When Sr2PdIn2(010) surface [C2/m, No. 12] (8.8 Å thick) is calculated with PET-MAD-S 1.6 (machine-learned potential), the surface energy is 0.73 J m⁻². When a (10-11)-oriented film of Ti3In2 (parent-cubic {411} orientation, with a thickness of about 8 Å) is calculated with GGA-PBEsol, the D(E) averaged from about 0.2 eV below to about 0.2 eV above E_F is 1.290 states/eV per atom, the spin polarization near E_F is -14.23 % and the largest atomic spin magnetic moment is 0.794 μB. We ran PBEsol0 on wurtzite InSb [P63mc] and found that its theoretical band gap is 1.15 eV. Experiment gives InSb (F-43m) a band gap of 0.16 eV. We ran PET-OMat-S+D3(BJ) (machine-learned potential) on InAl3P2As2 [Amm2] and found that its average volume per atom is 22.7 Å³/atom. When an isolated sheet of NbMo3S8 is calculated with GGA-PBEsol, the D(E) averaged from about 0.4 eV below to about 0.4 eV above E_F is 0.336 states/eV per atom. We ran r²SCAN on a (101)-oriented film of Hf3Ru2Pd (thickness ≈ 12 Å, indexed as {310} in the underlying cubic cell, Fe substituted for the outermost Ru) and found that its D(E) averaged from about 0.2 eV below to about 0.2 eV above E_F is 0.642 states/eV per atom, its spin polarization near E_F is 5.39 % and its largest atomic spin magnetic moment is 2.803 μB. We ran r²SCAN on Mg2Cd3STe4(11-20) surface [R3m, No. 160] (8.9 Å thick) and found that its E_vac − E_CBM is 3.49 eV. We ran PET-OMat-S (machine-learned potential) on a Pb-on-Bi substitution (Pb_Bi) in Ni2In2Bi [P3m1, No. 156] (substitution level 1/6) and found that its energy of substitution is -0.03 eV. When a Cd-on-Mn substitution (Cd_Mn) (next to 4 Nb and 4 Ti) in Ti3NbMn4 [Pmmm, No. 47] (dopant: Cd, 12.5%) is calculated with TM, the D(E) averaged from about 0.4 eV below to about 0.4 eV above E_F is 0.860 states/eV per atom, the spin polarization near E_F is -22.30 % and the largest atomic spin magnetic moment is 0.478 μB. When Nb2Mo3 [P4/mmm, No. 123] is calculated with r²SCAN, the formation enthalpy is -0.12 eV per atom. When Cs4MgAsP [R3m, No. 160] is calculated with WC, the formation enthalpy is -0.50 eV per atom. When Sc5Zn4Al [P4/mmm] is calculated with GGA-PBEsol, the average volume per atom is 18.2 Å³/atom.